Simulation summary

DFT-r2SCAN gives MgHgO2 (R-3m) (at 4 GPa) a V/N of 12.9 A^3/atom.
CAM-B3LYP predicts that ordered Cd₀.₆Hg₀.₄S (R3m, No. 160) (-1% [0001] uniaxial strain) has a V/N of 25.7 A^3/atom.
vdW-DF2 gives 1T-niobium ditelluride a V/N of 31.4 A^3/atom. As measured, NbTe2 (C2/m) has a volume of 26.20 Å³/atom (diffraction).
PET-OMat-S+D3(BJ) (machine-learned potential) gives monoclinic silver carbonate ((010) biaxial strain, ε = +1.5%) a V/N of 12.8 A^3/atom. In the lab, unstrained Ag2CO3 (P21/m) shows a volume of 12.57 Å³/atom (diffraction).
WC gives AuKICl (R3m, No. 160) a V/N of 45.3 A^3/atom.
MACE-MPA-0+D3(BJ) (machine-learned potential) gives KCsS (F-43m, No. 216) a V/N of 39.1 A^3/atom.
LAK predicts that TiCrSi₃C₅ (P3m1, No. 156) has a V/N of 11.3 A^3/atom.
vdW-DF2 gives SnZnAu₂Sr (I-4m2, No. 119) (remark: doubtful: it relaxed to a cell whose proportions differ from the given one's by over 8%) a V/N of 26.8 A^3/atom.
DFT-r2SCAN predicts that AgCuZnGeS4 (I-4) has a V/N of 20.0 A^3/atom.
DFT-HSE06 gives Pt₆YSb (P4/mmm, No. 123) a V/N of 16.7 A^3/atom.
DFT-HSE06 predicts that Cs2KCdF6 (C2/m) has a V/N of 20.7 A^3/atom.
optB88-vdW gives LaMo5 (P4/mmm) a V/N of 18.3 A^3/atom.
HSE06+D3 gives 1T-PtS2 (P-3m1) (-1.5% biaxial strain in the (10-10) plane) a V/N of 18.2 A^3/atom. Measurements on unstrained PtS2 (P-3m1) find a volume of 18.26 Å³/atom (diffraction).
PET-OMat-S (machine-learned potential) predicts that ordered Sr₀.₇₅Ca₀.₂₅O (Pm-3m, No. 221) (+0.5% [001] uniaxial strain) has a V/N of 16.9 A^3/atom.
MACE-MPA-0 (machine-learned potential) gives Al4GeO8 (C2/m) (+1% uniaxial strain along [100]) a V/N of 10.3 A^3/atom.
DFT-r2SCAN gives MgSr₅O₆ (C2/m, No. 12) a V/N of 15.9 A^3/atom.
DFT (LDA) predicts that Mg₅Sr (F-43m, No. 216) has a V/N of 25.6 A^3/atom.
HSE06+D3(BJ) gives zirconium ditelluride (ZrTe₂) (R-3m, No. 166) (under an applied pressure of 3 GPa) a V/N of 27.0 A^3/atom.
rev-vdW-DF2 predicts that Au₃Na₂KP₂ (R-3m, No. 166) has a V/N of 23.3 A^3/atom.
DFT-r2SCAN gives Au4Sn3 (I4/mmm) a V/N of 22.3 A^3/atom.
PET-MAD-S 1.6 (machine-learned potential) gives BaLiN (P4₂/mmc, No. 131) a V/N of 20.5 A^3/atom.
DFT-PBEsol gives ordered Hf₀.₅Ti₀.₅SiS₄ (I-4m2, No. 119) (-0.75% [100] uniaxial strain) a V/N of 19.6 A^3/atom.
DFT-r2SCAN predicts that AuAg₂Pt₃Ca₃Sr₃ (C2, No. 5) ((100) biaxial strain, ε = +2.4%) has a V/N of 27.1 A^3/atom.
SCAN+rVV10 predicts that thallium(I) iodate (TlIO₃) (R3m, No. 160) has a V/N of 17.5 A^3/atom.